Simulation summary

r²SCAN+rVV10 gives the (010) face of orthorhombic Sn$_2$GaAu$_2$ (Cmc2$_1$, No. 36) (13.0 Å film) an electronic density of states near the Fermi level (within about 0.2 eV) of 0.296 states/eV per atom. HSE predicts that the (001) face of monoclinic AgBa$_4$Ge (C2/c, No. 15) (12.3 Å film) has a calculated E$_g$ of 0.00 eV. GGA-PBEsol predicts that a Cd-for-Hg substitution in tetragonal SnHgAg$_2$Te$_4$ (I-42m, No. 121) (1 in 4) has an energy of substitution of -0.40 eV. BEEF-vdW gives orthorhombic SnPbSe$_2$ (Cmmm, No. 65) (remark: doubtful: it includes the strain energy of another functional's geometry) an E$_{form}$ of -0.51 eV atom⁻¹. BLYP gives a Mn-for-Ti substitution in orthorhombic PdTiSi (Pnma, No. 62) (25% Mn) (remark: doubtful: the moment doesn't fit the electron count, so bands are partly filled on this k-mesh) a total magnetic moment per cell of 3.134 μ_B and a maximum atom-resolved spin moment of 3.240 μ_B. r²SCAN predicts that the (110) face of cubic GaCoFeSi (F-43m, No. 216) (3.9 Å film) has a degree of spin polarisation around E$_F$ of -48.93 % and a maximum atom-resolved spin moment of 2.566 μ_B. GGA-PBEsol gives the (11-20) face of rhombohedral Al$_4$PtRu$_3$ (R-3m, No. 166) (4.2 Å film) a work function of 4.88 eV. In the lab, undoped BaHfN2 (P4/nmm) shows a band gap of 2.17 eV (polycrystal, optical absorption edge). HSE predicts that In substituting for Hf in BaHfN2 (P4/nmm) (1 in 8) (remark: doubtful: the run may have ended in a false, metastable or unconverged electronic or spin state) has a calculated largest eigenvalue gap in the neighborhood of the Fermi level of 2.265 eV, a total magnetic moment per cell of 1 μ_B and a maximum atom-resolved spin moment of 0.245 μ_B. r²SCAN gives the (010) surface of Ba2AuN2 (C2/c) (6.4 Å film) a surface energy γ of 0.55 J m⁻². LDA gives a neutral Mg vacancy (site 3 of 3) in Mg3GaAlN4 (Cc) (36-atom cell, from the pure elements) (remark: doubtful: it includes the strain energy of another functional's geometry) a defect formation enthalpy ΔH$_f$ of 4.22 eV. optB86b-vdW predicts that orthorhombic GaAlFe$_4$Ti$_2$ (Pmma, No. 51) has an electronic density of states near the Fermi level (within about 0.4 eV) of 0.997 states/eV per atom, a degree of spin polarisation around E$_F$ of -30.11 % and a maximum atom-resolved spin moment of 0.701 μ_B. vdW-DF-C09 predicts that the (101) face of tetragonal AuIrTi$_4$ (P4/mmm, No. 123) (11.6 Å film) has a work function of 2.91 eV. HSE06+D3(BJ) gives a sheet of NbTe3 (Cmcm) (1 layer) an electronic density of states near the Fermi level (within about 0.2 eV) of 0.296 states/eV per atom. r²SCAN gives the (101) face of tetragonal Zn$_4$PtHf$_5$ (P4/mmm, No. 123) (6.5 Å film) an electronic density of states near the Fermi level (within about 0.2 eV) of 0.776 states/eV per atom. HSE06+D3(BJ) gives a free-standing 2D crystal of monoclinic PdTaTe$_2$ (P2$_1$/c, No. 14) (1 layer) a calculated E$_g$ of 0.00 eV. r²SCAN predicts that the (10-11) surface of RuPt (R-3m) (4.7 Å film) has a work function of 5.35 eV.